We ran r2SCAN+U on layered lithium chromium oxide (R-3m, #166) and found that its net magnetic moment is 0.00 μB per atom. We ran hybrid DFT (HSE06) on Ti7Sn16TeO48 (Cmmm, #65) and found that its volume is 11.6 Å³ per atom. We ran OFR2 on Mo9Zn7Al20 (C2/m, #12) and found that its net magnetic moment is 0.00 μB per atom. When Cd2(CO3)F2 (Pbcn) is calculated with hybrid DFT (HSE06), the calculated band gap is 4.14 eV. When CuZnAl(331) surface (F-43m, #216) is calculated with DFT (r2SCAN), the surface energy is 1.09 J/m². When the (10-10) surface of Ti6Ru7Al (R-3) is calculated with DFT (r2SCAN), the surface energy is 2.90 J/m². When Sc6Ta3C6S2Br (P-3m1) is calculated with DFT (r2SCAN), the volume is 13.8 Å³ per atom. We ran DFT (r2SCAN) on Pt2Ge(114) surface (I4/mmm, #139) and found that its work function is 5.06 eV. We ran DFT (r2SCAN) on Os4TlSb12 (Im-3, #204) and found that its density is 9.69 g/cm³, its energy above competing phases is 30 meV/atom, its cohesive energy is 3.81 eV/atom and its states at Fermi level is 1.21 per eV per atom. When LiBa24N8F23 (Cm, #8) is calculated with r2SCANh, the volume is 23.2 Å³ per atom. When Y9N11 (P4/mmm, #123) is calculated with DFT (r2SCAN), the bulk modulus is 113 GPa. When half-Heusler NbCoSb is calculated with DFT (r2SCAN), the spin polarisation of the current, negative for the minority spin is 96 %, the lowest plasma frequency of any direction is 3.02 eV, the highest plasma frequency of any direction is 3.02 eV, the resistivity times mean free path is 14.2 10⁻¹⁶ Ω m², the resistivity times mean free path, along the best axis is 14.2 10⁻¹⁶ Ω m² and the resistivity times mean free path, along the worst axis is 14.2 10⁻¹⁶ Ω m². We ran hybrid DFT (HSE06) on GaNb4Se8 (R3m, #160) and found that its calculated band gap is 0.76 eV. In experiments on GaNb4Se8 (cubic lacunar spinel (high-temperature phase), F-43m), the band gap is 0.12 eV (single crystal, four-probe dc resistivity). When Ti3WC4 (P63/mmc, #194) is calculated with DFT (PBEsol), the formation energy is -0.77 eV per atom. We ran HSE06+D3 on CsBeSbSiTe2 (P2221, #17) and found that its formation energy is -0.40 eV per atom. When LuAu7Sc6O14 (P63/m, #176) is calculated with hybrid DFT (HSE06), the calculated band gap is 3.08 eV. We ran r2SCAN+rVV10 on Li2PbCd21Se24 (R3, #146) and found that its formation energy is -0.72 eV per atom. When the (311) surface of W2Be3Si (P4332) is calculated with DFT (r2SCAN), the surface energy is 2.71 J/m². When In5SbAs2P2 (C2, #5) is calculated with r2SCAN+rVV10, the bulk modulus is 61 GPa. When ThMnSi (Pnma, #62) is calculated with DFT (r2SCAN), the bulk modulus is 89 GPa. When Pd3Cu (P-3m1, #164) is calculated with DFT (r2SCAN), the formation energy is -0.05 eV per atom. We ran DFT (r2SCAN) on YPd2Cu6Au4 (Immm, #71) and found that its formation energy is -0.30 eV per atom. When Ti3B4 (Immm, #71) is calculated with DFT (PBEsol), the formation energy is -0.99 eV per atom. We ran DFT (r2SCAN) on Y23AgAl8O48 (Pm) and found that its formation energy is -3.60 eV per atom. We ran DFT (r2SCAN) on the (010) surface of Ba6ZnSnO2 (Imm2) (remark: on (010), N next to Ba, H to O) and found that its energy of NH3's fragments side by side in r2SCAN is -0.89 eV. We ran DFT (r2SCAN) on InNbN2 (P63/mmc, #194) and found that its calculated band gap is 0.16 eV. When the (112) surface of YBiO4 (I41/a) (atoms: as cut) is calculated with r2SCAN+rVV10, the semilocal ionisation energy is 8.59 eV and the semilocal electron affinity is 6.92 eV. We ran r2SCAN+rVV10 on Cs2MgTe2 (Ibam, #72) and found that its formation energy is -1.29 eV per atom. When Li2Pd4GeSi (P4/mmm) is calculated with r2SCAN+rVV10, the net magnetic moment is 0.00 μB per atom. When Li2SrCdAs2 (P3m1) is calculated with r2SCAN+rVV10, the density is 4.79 g/cm³, the energy above competing phases is -15 meV/atom and the cohesive energy is 3.03 eV/atom. We ran DFT (r2SCAN) on KC2Sb (Immm) and found that its volume is 22.1 Å³ per atom. When Sr3Ir8Ge7Si(001) surface (P4mm, #99) is calculated with BEEF-vdW, on RPBE's structures, the adsorption energy of H by BEEF-vdW is 0.30 eV, the adsorption energy of CO by BEEF-vdW is -0.07 eV and the adsorption energy of H less that of CO by BEEF-vdW is 0.37 eV.